{"compound": "ZrGeO₄ (zirconium germanate)", "space_group": "Cmmm", "system": "(001) in-plane biaxial strain of +3%", "method": "DFT-PBEsol", "remark": "without LO-TO splitting", "top zone-centre optical mode [1/cm]": 728, "experiment": "unstrained ZrGeO4 (I41/a): highest zone-centre phonon 802 cm⁻¹ (powder, Raman spectroscopy)"}
{"compound": "Li2Mg2SbAs", "space_group": "P4mm", "method": "PBEsol+D3", "E_form [eV/atom]": -0.6}
{"compound": "Hg₃K₃Rb₃Te₂Se", "space_group": "Imm2", "method": "r2SCAN+SOC", "volume per atom [A^3/atom]": 36}
{"compound": "vacancy-ordered double perovskite cesium chloroplatinate", "space_group": "Fm3̄m", "system": "at p = 2 GPa", "method": "PET-OMat-S (machine-learned potential)", "directionally averaged lattice thermal conductivity κ_L at 300 K [W/(m K)]": 0.979, "orientation-averaged phonon thermal conductivity at 300 K for isotopically pure material [W/(m K)]": 0.988}
{"compound": "PtS", "space_group": "P42/mmc", "method": "DFT-r2SCAN", "B_0 [GPa]": 145}
{"compound": "wurtzite manganese telluride", "space_group": "P6₃mc", "method": "DFT-r2SCAN", "remark": "not the ground state", "volume per atom [A^3/atom]": 32, "experiment": "MnTe (P63/mmc): volume 25.08 Å³/atom (diffraction)"}
{"compound": "Nb₂Ta₂V", "space_group": "P1̄", "method": "optPBE-vdW", "computed energy gap [eV]": 0.0}
{"compound": "Hf3SiO8", "space_group": "Immm", "method": "PET-OMat-S+D3(BJ) (machine-learned potential)", "volume per atom [A^3/atom]": 11}